Simulation summary

When Ga2 Mg1 N4 Si1 [Pmm2] is calculated with PET-OMAD-S (machine-learned potential), the K0 is 170 GPa.
We ran GW (G0W0 from r²SCAN) on Au2 La1 O4 Sc1 [C2/m] and found that its calculated bandgap energy is 3.58 eV.
When Ag1 Au1 Sc2 [Pmma] is calculated with PET-OMAD-S (machine-learned potential) (remark: without LO-TO splitting), the highest-frequency Γ mode without LO–TO splitting is 216 1/cm.
We ran BLYP on Pb5 Se7 Sn2 [Immm] (Immm order with 48% unlike pairs) (remark: doubtful: it includes the strain energy of another functional's geometry) and found that its ΔE relative to the Immm ordered structure (43% unlike pairs) is 0.027 meV atom⁻¹.
When MgSbSe3 [R-3] is calculated with HSE06+D3(BJ) (remark: doubtful: it includes the strain energy of another functional's geometry), the ΔEf is -0.58 eV/atom.
We ran AM05 on Pd1 Pt1 Se1 Te3 [P3m1] and found that its density of states within about 0.2 eV of the Fermi energy is 0.468 states/eV per atom.
We ran MACE-MPA-0 (machine-learned potential) on Pb3Te4 [C2/m] and found that its atomic volume is 36.2 Å3/atom.
We ran HISS on La2Zr2O7 pyrochlore (+1% biaxial strain in the (001) plane) and found that its calculated bandgap energy is 6.41 eV.
When Al1 H5 Na2 [P4/mmm] (+1.2% biaxial strain in the (110) plane) is calculated with HSE06+BSE, the binding energy of the lowest Q = 0 exciton is 0.721 eV.
When YScCu2O4 [P-3m1] (-2.4% biaxial strain in the (0001) plane) is calculated with GGA-PBEsol, the atomic volume is 13.4 Å3/atom.
We ran PET-OMat-S (machine-learned potential) on chalcopyrite CuGaS2 (-0.75% uniaxial strain along [100]) and found that its ΔE vs. the undeformed cell is 0.178 meV atom⁻¹ and its σ (uniaxial, tension positive) is -0.415 GPa.
As measured, Mn2AlB2 (Cmmm) has a band gap of 0 eV (metallic, no gap). We ran r²SCAN+rVV10 on Mn2AlB2 MAB phase [Cmmm] and found that its calculated bandgap energy is 0.00 eV.